{"formula": "CrRu2Ir6", "sg": "C2/m", "case": "+0.8% biaxial strain in the (001) plane", "xc": "MACE-MPA-0 (machine-learned potential)", "energy relative to the unstrained cell [meV/atom]": 4.121, "mean in-plane stress, positive in tension [GPa]": 5.752}
{"formula": "monoclinic V5Al", "sg": "No. 12", "xc": "PET-OMat-S (machine-learned potential)", "volume [Å³ per atom]": 13.8}
{"formula": "cubic TiFePb2O6", "sg": "No. 225", "xc": "DFT-r2SCAN", "lattice constant a [Å]": 7.812, "density [g/cm³]": 8.556, "mean distance to the nearest neighbour [Å]": 2.107}
{"formula": "cubic Rb3CrTe4", "sg": "No. 217", "case": "-1% equibiaxial strain in (001)", "xc": "HSE12s", "theoretical band gap [eV]": 0.00}
{"formula": "orthorhombic dialuminium titanium pentaoxide (Al2TiO5)", "sg": "No. 58", "case": "under biaxial strain of +3% in the (010) plane, other dimensions fixed", "xc": "DFT-r2SCAN", "mean electron effective mass [electron masses]": 2.37}
{"formula": "orthorhombic In2Al3PAs4", "sg": "No. 44", "xc": "MACE-MPA-0+D3(BJ) (machine-learned potential)", "formation energy [eV per atom]": -0.33}
{"formula": "tetragonal Au2InAsSe4", "sg": "No. 82", "xc": "DFT-PBEsol", "formation energy [eV per atom]": -0.02}
{"formula": "monoclinic Mg2Ge3ZnS6", "sg": "No. 10", "xc": "DFT-r2SCAN", "density of states within about 0.4 eV of the Fermi level [states/eV per atom]": 0.038}
{"formula": "orthorhombic ErLuNi2Ga4", "sg": "No. 38", "xc": "HSE12", "net magnetic moment [μB per atom]": 0.40}
{"formula": "orthorhombic BaCa2Sn4", "sg": "No. 71", "xc": "BLYP+U", "density of states within about 0.2 eV of the Fermi level [states/eV per atom]": 0.455}
{"formula": "eta-trimanganese dinitride", "case": "antiferromagnetic order between adjacent (100) planes", "xc": "DFT-PBEsol", "volume [Å³ per atom]": 9.2}
{"formula": "Mg4Pd2GaAl", "sg": "P-6m2", "xc": "PET-OMat-S (machine-learned potential)", "elastic constant C44 [GPa]": 40.23, "Poisson's ratio (Hill average)": 0.270, "longitudinal speed of sound in a polycrystal [km/s]": 5.304, "transverse speed of sound in a polycrystal [km/s]": 2.979, "elastic Debye temperature [K]": 374.6}
{"formula": "ilmenite-type calcium metastannate", "case": "sheared by +2.25% between the [0001] and [1-100] axes", "xc": "DFT-HSE06", "mean electron effective mass [electron masses]": 0.38}
{"formula": "trigonal Ni7PtSn8", "sg": "No. 164", "xc": "HISS", "volume [Å³ per atom]": 17.1}
{"formula": "monoclinic Sn2CdHgS4", "sg": "No. 10", "xc": "DFT-r2SCAN", "lattice constant a [Å]": 6.338, "lattice constant b [Å]": 3.640, "lattice constant c [Å]": 9.030, "density [g/cm³]": 5.410, "mean distance to the nearest neighbour [Å]": 2.842, "β of the conventional cell [°]": 90.85}
{"formula": "monoclinic LiBiO2", "sg": "No. 11", "xc": "DD-r²SCANH", "theoretical band gap [eV]": 3.92}
{"formula": "tetragonal Sr2TaO4", "sg": "No. 139", "xc": "MS-B86bl", "theoretical band gap [eV]": 0.00}
{"formula": "Y5Cu4Ga", "sg": "P4/mmm", "xc": "DFT-r2SCAN", "volume [Å³ per atom]": 21.2}
{"formula": "hexagonal Y3IrCuNiAl3", "sg": "No. 189", "xc": "DFT-PBEsol", "density of states within about 0.4 eV of the Fermi level [states/eV per atom]": 0.787, "energy relative to the P-6 order [meV/atom]": 0.059}
{"formula": "V3NbAl2N2", "sg": "P3m1", "xc": "rSCAN", "remark": "doubtful: it includes the strain energy of another functional's geometry", "formation energy [eV per atom]": -0.85}
{"formula": "orthorhombic TiRuNi3In3", "sg": "No. 38", "xc": "DFT-r2SCAN", "density of states within about 0.2 eV of the Fermi level [states/eV per atom]": 0.675}
{"formula": "Ti3C2Si", "sg": "P63/mmc", "case": "at 6 GPa", "measured": "Ti3C2Si (P63/mmc) at ambient pressure: volume = 12.06 Å³/atom (diffraction)", "xc": "r²SCAN+rVV10", "volume [Å³ per atom]": 11.6}
{"formula": "tetragonal TaCr8", "sg": "No. 139", "xc": "AM05", "density of states within about 0.2 eV of the Fermi level [states/eV per atom]": 0.640}
{"formula": "orthorhombic RhAlCu2", "sg": "No. 25", "case": "-1% equibiaxial strain in (001)", "xc": "DFT-r2SCAN", "volume [Å³ per atom]": 12.7}